Rb2SnAs2 (Ibam) by r²SCAN+rVV10 => volume per atom 35.9 Å^3/atom; vs experimental value: volume = 36.15 Å³/atom (diffraction)
Y2AgGa2 (P4/mbm, no. 127) by r2SCAN => volume per atom 22.0 Å^3/atom